Calculated properties

Q: What does HSE06@PBE give for SnGeTe2 (Cm) (remark: doubtful: the step to a band edge, which was taken from another method's bands, may not hold here)?
A: The theoretical lowest direct band-gap energy E_dir is 0.430 eV.

Q: What does r2SCAN+D3(BJ) give for the (11-20) surface of In2Ga3As5 (R3m) (8.2 Å film)?
A: The theoretical lowest direct band-gap energy E_dir is 1.434 eV.
When Ga0.6In0.4As (alloy, F-43m) is measured, the band gap is 0.9 eV (polycrystal, direct, n-type, extrapolated to 0 K, optical absorption).

Task: estimate the HSE06@PBE result for orthorhombic magnesium silicon nitride (010) (Pna2_1) (9.7 Å film).
Answer: theoretical lowest direct band-gap energy E_dir 4.387 eV
As measured, MgSiN2 (Pna21) has a smallest direct gap of 6.35 eV (film, optical transmittance).

Q: What does HSE06@PBE give for Cd2ZnS2Se (Imm2)?
A: The theoretical lowest direct band-gap energy E_dir is 2.103 eV.

Task: estimate the revPBE+D3(BJ) result for Mg2HgZn2Te5 (11-20) (R3m) (9.0 Å film).
Answer: theoretical lowest direct band-gap energy E_dir 1.603 eV

Q: What does PBE give for the (100) surface of Na3VO4 (I-42m) (5.0 Å film)?
A: The theoretical lowest direct band-gap energy E_dir is 2.612 eV.

Task: estimate the HSE06@PBE result for NaLiGa2Te4 (100) (I-4) (10.1 Å film).
Answer: theoretical lowest direct band-gap energy E_dir 2.343 eV

Q: What does PBE give for SnGe2SeTe2 (P3m1)?
A: The theoretical lowest direct band-gap energy E_dir is 0.299 eV.

Task: estimate the HSE06@PBE result for InGaO3 (R3c).
Answer: theoretical lowest direct band-gap energy E_dir 3.406 eV
In experiments on InGaO3 (β-Ga2O3 type, C2/m), the band gap is 3.3 eV (approximate).

Task: estimate the r2SCAN result for Al2PAs (010) (Cm) (9.9 Å film).
Answer: theoretical lowest direct band-gap energy E_dir 1.453 eV

Q: What does GLLB-SC give for CuPt-ordered Ga2PAs (11-20) (6.0 Å film)?
A: The theoretical lowest direct band-gap energy E_dir is 1.366 eV.
Experimentally, GaP0.5As0.5 (alloy, F-43m) has a smallest direct gap of 2.04 eV (polycrystal, 1e+17 carriers per cm³, 300 K, electroreflectance).

Task: estimate the PBE0@PBE result for zinc-blende cadmium(II) selenide (110) (8.6 Å film).
Answer: theoretical lowest direct band-gap energy E_dir 2.897 eV
Experimentally, bulk CdSe (sphalerite, F-43m) has a band gap of 1.7 eV (300 K, direct).